DFT results

Compound & Symmetry & Method & Atomic volume [Å3/atom] & expt. \\
\hline
Au$_{3}$Sc$_{3}$Sn$_{2}$Zn & No. 38 & HSE06 & 20 & - \\
CrNbS$_{5}$ & No. 11 & rVV10 & 19 & - \\
Pt$_{3}$SSe$_{3}$Te$_{2}$ & No. 8 & PBEsol & 21 & - \\
ordered TaSe$_{1.75}$S$_{0.25}$ & No. 6 & rev-vdW-DF2 & 21 & - \\
Ta2Nb2AsP7 & P1 & PET-OMat-S (machine-learned potential) & 17 & - \\
GeMoO$_{2}$ & No. 166 & r²SCAN & 12 & - \\
Nb$_{2}$Ru & No. 139 & MACE-MPA-0 (machine-learned potential) & 17 & - \\
CuHf$_{2}$PtZr$_{2}$ & No. 6 & MACE-MPA-0 (machine-learned potential) & 19 & - \\
AlAs$_{2}$B & No. 160 & PBEsol & 18 & - \\
cesium tetrafluoroarsenate(III) & No. 5 & HSE06 & 22 & CsAsF4 (P21): volume 21.10 Å³/atom (diffraction) \\
Fe10Si & C2/m & PBEsol & 11 & - \\
silver nickelate & No. 12 & r²SCAN & 11 & AgNiO2 (R-3m): volume 11.45 Å³/atom (diffraction) \\
IrMnSnTi & No. 216 & r²SCAN & 15 & - \\
BiCoCuIn & No. 31 & PBEsol & 17 & - \\
Ag$_{2}$I$_{4}$Mg & No. 121 & PBEsol+D3(BJ) & 34 & - \\
Ir2RhCo3 & P3m1 & r²SCAN & 13 & - \\
YTiPt & P-62m & rVV10+SOC & 21 & - \\
F$_{6}$Li$_{2}$Te & No. 149 & WC & 12 & - \\
Sr8Cd2In2Sn3Si & Fmm2 & PET-OMAD-S (machine-learned potential) & 33 & - \\
hexagonal WC & P-6m2 & r²SCAN & 10 & volume 10.38 Å³/atom (300 K, diffraction) \\
Cu$_{3}$FrNa$_{2}$P$_{2}$ & No. 166 & HSE06 & 24 & - \\
Ba2AgO4 & Fmmm & MACE-MPA-0 (machine-learned potential) & 17 & - \\
InScZn & No. 186 & MACE-MPA-0 (machine-learned potential) & 20 & - \\
AsSc$_{4}$Se$_{2}$Te$_{2}$ & No. 12 & r²SCAN+SOC & 25 & - \\
RbLiHgF6 & P312 & PET-MAD-S 1.6 (machine-learned potential) & 17 & - \\
Ag$_{4}$Au$_{4}$Pd & No. 139 & PBEsol & 16 & - \\
Co$_{3}$Cr & No. 139 & MEAM (force field) & 11 & - \\
Ga2Al2P3As & Cmm2 & HSE06 & 21 & - \\
Ge$_{8}$Si$_{3}$Sn$_{3}$ & No. 8 & MACE-MPA-0 (machine-learned potential) & 25 & - \\
platinum tribromide & No. 15 & PET-OMat-S+D3(BJ) (machine-learned potential) & 27 & PtBr3 (R-3): volume 27.06 Å³/atom (diffraction) \\
As$_{2}$AuBa$_{2}$Cu & No. 12 & r²SCAN & 26 & - \\
ScCr2Te4 & C2/m & MACE-MPA-0 (machine-learned potential) & 27 & - \\